We ran r2SCAN on SrTiSi2O7 (Cmcm) and found that its longest O–neighbour distance in the first coordination sphere is 1.665 Å.

When Li₂SrTe₂ (P3̄m1, #164) is calculated with PBEsol, the static relative permittivity is 9.7.

We ran HSE06 on Ga₃AlBP₅ (R3m, #160) (remark: without LO-TO splitting) and found that its highest phonon wavenumber at q = 0 (without LO–TO splitting) is 727 cm⁻¹.

When CsKPdC₂ (P3m1, #156) is calculated with sX-LDA (remark: without LO-TO splitting), the highest phonon wavenumber at q = 0 (without LO–TO splitting) is 1981 cm⁻¹.

We ran r2SCAN+SOC on Ni3Sn-type Ti₃In and found that its volume is 18.0 Å^3/atom.

We ran PBEsol on NaLiGa₂S₄ (I4̄, #82) and found that its formation energy is -0.99 eV atom⁻¹.

When anatase-type TaNO (ε_biax = +1.5% in the (001) plane, all other strains zero) is calculated with B3LYP, the calculated Eg (direct) is 2.922 eV. Measurements on unstrained TaNO (C2/m) find a smallest direct gap of 2.59 eV (powder, optical).

When InSc₃Ag₂ (P4/mmm, #123) is calculated with LDA (VWN), the calculated energy gap is 0.00 eV.

We ran r2SCAN on Cd₃SSe₂ (P3m1, #156) (remark: without LO-TO splitting) and found that its highest phonon wavenumber at q = 0 (without LO–TO splitting) is 288 cm⁻¹.

When Ta2WRu2 (I4mm) (on the lattice of Ta2WMo2) is calculated with WC, the electronic DOS in a window of about ±0.2 eV centered on the Fermi energy is 1.423 states/eV per atom.

When SnPbYI₇ (Cm, #8) is calculated with r2SCAN (remark: without LO-TO splitting), the highest phonon wavenumber at q = 0 (without LO–TO splitting) is 182 cm⁻¹.

When Zr₂NbAu (P4/mmm, #123) is calculated with WC, the calculated energy gap is 0.00 eV.

When Li₂Be₂PAs (P4mm, #99) is calculated with PBEsol+D3, the calculated energy gap is 1.36 eV.

We ran HSE06 on Hg₄SeS₃ (P4̄3m, #215) and found that its calculated energy gap is 0.30 eV.

We ran HSE06 on Fe₃N₂ (I4/mmm, #139) (+0.75% strain applied along the [100] axis) (remark: not the ground state) and found that its volume is 10.5 Å^3/atom.

We ran SCAN on Cu₂Si (Fm3̄m, #225) and found that its volume is 13.6 Å^3/atom.